First-principles data

| Formula | Symmetry | System | Functional | Remark | Result | expt. |
|---|---|---|---|---|---|---|
| CuSbS2 | Pnma | - | r²SCAN | doubtful: it includes the strain energy of another functional's geometry | formation energy -0.32 eV/atom | formation enthalpy = -127 kJ/mol (at 298 K, by electromotive force measurements) |
| tetragonal magnesium metatitanate | I4/mcm | - | rVV10 | - | volume 10.8 Å³/atom | MgTiO3 (R-3): volume = 10.25 Å³/atom (diffraction) |
| orthorhombic Mo3ReS8 | Imm2 | [100] axis strained uniaxially by -1.5% | PBE+D3(BJ) | - | lattice constant a 3.086 Å; lattice constant b 24.18 Å; lattice constant c 5.470 Å; density 5.944 g/cm³; mean distance to the nearest neighbour 2.388 Å; shortest distance from Mo to its first shell of neighbours 2.389 Å | - |
| cubic Cs4Fe3NiF12 | Im-3m | - | PBE+U | - | formation energy -2.70 eV/atom | - |